Formula  Space group  observed  Functional  Remark  Result
In₃S₆Sc  P2₁/m  -  r2SCAN  -  largest phonon frequency in the Brillouin zone 361 1/cm; frequency of the highest longitudinal optical (LO) mode at the Γ point 361 1/cm; ⟨ω_ph⟩ 192 1/cm; Debye temp. (from avg. phonon frequency) 368 K; largest gap in the vibrational density of states (VDOS) 9 1/cm; zero-point energy 35.6 meV atom⁻¹
AsFeTi  P6̄2m  -  r2SCAN  -  largest phonon frequency in the Brillouin zone 339 1/cm; ⟨ω_ph⟩ 211 1/cm; Debye temp. (from avg. phonon frequency) 404 K; largest gap in the vibrational density of states (VDOS) 0 1/cm; zero-point energy 39.2 meV atom⁻¹; specific isochoric heat capacity c_v at T = 298 K 0.382 kJ/(kg K)
Cu₂Na₂S₄Zr  C2/m  -  r2SCAN  may be too low, without LO-TO splitting  largest phonon frequency in the Brillouin zone 342 1/cm
F₆IrLi  R3̄  -  r2SCAN  -  largest phonon frequency in the Brillouin zone 695 1/cm; ⟨ω_ph⟩ 301 1/cm; Debye temp. (from avg. phonon frequency) 577 K; largest gap in the vibrational density of states (VDOS) 125 1/cm; zero-point energy 56.0 meV atom⁻¹; specific isochoric heat capacity c_v at T = 298 K 0.519 kJ/(kg K)
BaCaGe₂Mg₂  P3̄m1  -  r2SCAN  may be too low, without LO-TO splitting  largest phonon frequency in the Brillouin zone 303 1/cm
Sn(SO₃)₂ (tin(IV) sulfite)  P2₁/c  -  r2SCAN  -  largest phonon frequency in the Brillouin zone 1048 1/cm; frequency of the highest longitudinal optical (LO) mode at the Γ point 1048 1/cm; ⟨ω_ph⟩ 439 1/cm; Debye temp. (from avg. phonon frequency) 843 K; largest gap in the vibrational density of states (VDOS) 142 1/cm; zero-point energy 81.7 meV atom⁻¹
SrBi3CuS6  Pmc21  -  r2SCAN  -  largest phonon frequency in the Brillouin zone 300 1/cm; frequency of the highest longitudinal optical (LO) mode at the Γ point 300 1/cm; ⟨ω_ph⟩ 153 1/cm; Debye temp. (from avg. phonon frequency) 294 K; largest gap in the vibrational density of states (VDOS) 0 1/cm; zero-point energy 28.5 meV atom⁻¹
CaGe₂Ni  Cmcm  -  r2SCAN  -  largest phonon frequency in the Brillouin zone 276 1/cm; ⟨ω_ph⟩ 166 1/cm; Debye temp. (from avg. phonon frequency) 319 K; largest gap in the vibrational density of states (VDOS) 0 1/cm; zero-point energy 30.9 meV atom⁻¹; specific isochoric heat capacity c_v at T = 298 K 0.385 kJ/(kg K)
BiCdISe₂  C2/m  -  r²SCAN+rVV10  -  largest phonon frequency in the Brillouin zone 198 1/cm; frequency of the highest longitudinal optical (LO) mode at the Γ point 198 1/cm; ⟨ω_ph⟩ 100 1/cm; Debye temp. (from avg. phonon frequency) 192 K; largest gap in the vibrational density of states (VDOS) 0 1/cm; zero-point energy 18.6 meV atom⁻¹
K₂NpS₆Sc₂  C2/m  -  r²SCAN+rVV10  -  largest phonon frequency in the Brillouin zone 348 1/cm; frequency of the highest longitudinal optical (LO) mode at the Γ point 348 1/cm; ⟨ω_ph⟩ 194 1/cm; Debye temp. (from avg. phonon frequency) 373 K; largest gap in the vibrational density of states (VDOS) 0 1/cm; zero-point energy 36.1 meV atom⁻¹
lizardite H₄Mg₃O₉Si₂  P6₃cm  H4Mg3O9Si2 (serpentine): Debye temperature 540 K (from elastic constants)  r²SCAN+rVV10  -  largest phonon frequency in the Brillouin zone 3851 1/cm; ⟨ω_ph⟩ 736 1/cm; Debye temp. (from avg. phonon frequency) 1411 K; largest gap in the vibrational density of states (VDOS) 2680 1/cm; zero-point energy 136.8 meV atom⁻¹; specific isochoric heat capacity c_v at T = 298 K 0.969 kJ/(kg K)
MnC4N6  P42/mnm  -  r2SCAN  -  largest phonon frequency in the Brillouin zone 2334 1/cm; frequency of the highest longitudinal optical (LO) mode at the Γ point 2334 1/cm; ⟨ω_ph⟩ 636 1/cm; Debye temp. (from avg. phonon frequency) 1220 K; largest gap in the vibrational density of states (VDOS) 846 1/cm; zero-point energy 118.3 meV atom⁻¹
CsS₂Yb  P6₃/mmc  -  r²SCAN+rVV10  may be too low, without LO-TO splitting  largest phonon frequency in the Brillouin zone 270 1/cm
spinel Lu₂MnSe₄  -  -  r²SCAN+rVV10  -  largest phonon frequency in the Brillouin zone 239 1/cm; frequency of the highest longitudinal optical (LO) mode at the Γ point 238 1/cm; ⟨ω_ph⟩ 134 1/cm; Debye temp. (from avg. phonon frequency) 257 K; largest gap in the vibrational density of states (VDOS) 27 1/cm; zero-point energy 24.9 meV atom⁻¹
Ba2CaO3  P-3m1  -  r2SCAN  -  largest phonon frequency in the Brillouin zone 464 1/cm; frequency of the highest longitudinal optical (LO) mode at the Γ point 464 1/cm; ⟨ω_ph⟩ 192 1/cm; Debye temp. (from avg. phonon frequency) 368 K; largest gap in the vibrational density of states (VDOS) 0 1/cm; zero-point energy 35.6 meV atom⁻¹
CsGdMo₂O₈  P2/c  -  r2SCAN  -  largest phonon frequency in the Brillouin zone 969 1/cm; ⟨ω_ph⟩ 352 1/cm; Debye temp. (from avg. phonon frequency) 674 K; largest gap in the vibrational density of states (VDOS) 251 1/cm; zero-point energy 65.4 meV atom⁻¹; specific isochoric heat capacity c_v at T = 298 K 0.375 kJ/(kg K)
YMoN3  Cmcm  -  r2SCAN  -  largest phonon frequency in the Brillouin zone 959 1/cm; frequency of the highest longitudinal optical (LO) mode at the Γ point 954 1/cm; ⟨ω_ph⟩ 391 1/cm; Debye temp. (from avg. phonon frequency) 749 K; largest gap in the vibrational density of states (VDOS) 0 1/cm; zero-point energy 72.6 meV atom⁻¹
AlCrLa₂O₆  C2/m  -  r²SCAN+U  -  largest phonon frequency in the Brillouin zone 757 1/cm; ⟨ω_ph⟩ 355 1/cm; Debye temp. (from avg. phonon frequency) 681 K; largest gap in the vibrational density of states (VDOS) 37 1/cm; zero-point energy 66.0 meV atom⁻¹; specific isochoric heat capacity c_v at T = 298 K 0.423 kJ/(kg K)
Mg2SbN  P63/mmc  -  r2SCAN  -  largest phonon frequency in the Brillouin zone 629 1/cm; ⟨ω_ph⟩ 284 1/cm; Debye temp. (from avg. phonon frequency) 544 K; largest gap in the vibrational density of states (VDOS) 13 1/cm; zero-point energy 52.7 meV atom⁻¹; specific isochoric heat capacity c_v at T = 298 K 0.449 kJ/(kg K)
CaF₈Sb₂  C2/m  -  r²SCAN+rVV10  -  largest phonon frequency in the Brillouin zone 602 1/cm; frequency of the highest longitudinal optical (LO) mode at the Γ point 602 1/cm
CoO₆PtRu  P3̄1c  -  r²SCAN+U  may be too low, without LO-TO splitting  largest phonon frequency in the Brillouin zone 626 1/cm
Li₂MnSiO₄ (lithium manganese silicate)  Pc  -  r²SCAN+U  -  largest phonon frequency in the Brillouin zone 1001 1/cm; frequency of the highest longitudinal optical (LO) mode at the Γ point 998 1/cm; ⟨ω_ph⟩ 442 1/cm; Debye temp. (from avg. phonon frequency) 847 K; largest gap in the vibrational density of states (VDOS) 212 1/cm; zero-point energy 82.1 meV atom⁻¹
GaLiO₆Se₂  I4̄2d  -  r2SCAN  -  largest phonon frequency in the Brillouin zone 856 1/cm; frequency of the highest longitudinal optical (LO) mode at the Γ point 856 1/cm; ⟨ω_ph⟩ 384 1/cm; Debye temp. (from avg. phonon frequency) 737 K; largest gap in the vibrational density of states (VDOS) 109 1/cm; zero-point energy 71.5 meV atom⁻¹
TiV2C2  Immm  -  r2SCAN  -  largest phonon frequency in the Brillouin zone 720 1/cm; ⟨ω_ph⟩ 429 1/cm; Debye temp. (from avg. phonon frequency) 824 K; largest gap in the vibrational density of states (VDOS) 225 1/cm; zero-point energy 79.9 meV atom⁻¹; specific isochoric heat capacity c_v at T = 298 K 0.500 kJ/(kg K)
zircon-type calcium chromate  -  -  r2SCAN  -  largest phonon frequency in the Brillouin zone 1025 1/cm; frequency of the highest longitudinal optical (LO) mode at the Γ point 1025 1/cm; ⟨ω_ph⟩ 403 1/cm; Debye temp. (from avg. phonon frequency) 773 K; largest gap in the vibrational density of states (VDOS) 408 1/cm; zero-point energy 74.9 meV atom⁻¹
BeSb₂Sn  I4̄2d  -  r²SCAN+rVV10  -  largest phonon frequency in the Brillouin zone 495 1/cm; frequency of the highest longitudinal optical (LO) mode at the Γ point 495 1/cm; ⟨ω_ph⟩ 204 1/cm; Debye temp. (from avg. phonon frequency) 392 K; largest gap in the vibrational density of states (VDOS) 231 1/cm; zero-point energy 38.0 meV atom⁻¹
GeO₇Y₃  C222₁  -  r2SCAN  has imaginary modes; may be too low, without LO-TO splitting  largest phonon frequency in the Brillouin zone 720 1/cm
O₉Pb₃Ti₂Zr  Cm  -  r2SCAN  -  largest phonon frequency in the Brillouin zone 823 1/cm; frequency of the highest longitudinal optical (LO) mode at the Γ point 821 1/cm; ⟨ω_ph⟩ 297 1/cm; Debye temp. (from avg. phonon frequency) 569 K; largest gap in the vibrational density of states (VDOS) 23 1/cm; zero-point energy 55.2 meV atom⁻¹
GeSe₂ (germanium diselenide)  Ibam  -  r²SCAN+rVV10  -  largest phonon frequency in the Brillouin zone 335 1/cm; ⟨ω_ph⟩ 159 1/cm; Debye temp. (from avg. phonon frequency) 304 K; largest gap in the vibrational density of states (VDOS) 0 1/cm; zero-point energy 29.5 meV atom⁻¹; specific isochoric heat capacity c_v at T = 298 K 0.304 kJ/(kg K)
Ge₃PtSr  I4mm  Debye temperature 271 K (polycrystal, calorimetric, low-temperature heat capacity)  r2SCAN  -  largest phonon frequency in the Brillouin zone 242 1/cm; ⟨ω_ph⟩ 134 1/cm; Debye temp. (from avg. phonon frequency) 257 K; largest gap in the vibrational density of states (VDOS) 0 1/cm; zero-point energy 24.9 meV atom⁻¹; specific isochoric heat capacity c_v at T = 298 K 0.240 kJ/(kg K)
Ba2YF7  P21/c  -  r2SCAN  -  largest phonon frequency in the Brillouin zone 454 1/cm; frequency of the highest longitudinal optical (LO) mode at the Γ point 454 1/cm; ⟨ω_ph⟩ 215 1/cm; Debye temp. (from avg. phonon frequency) 412 K; largest gap in the vibrational density of states (VDOS) 0 1/cm; zero-point energy 39.9 meV atom⁻¹
BaCu₂Te₂  Pnma  -  r²SCAN+rVV10  -  largest phonon frequency in the Brillouin zone 174 1/cm; frequency of the highest longitudinal optical (LO) mode at the Γ point 173 1/cm; ⟨ω_ph⟩ 103 1/cm; Debye temp. (from avg. phonon frequency) 197 K; largest gap in the vibrational density of states (VDOS) 0 1/cm; zero-point energy 19.1 meV atom⁻¹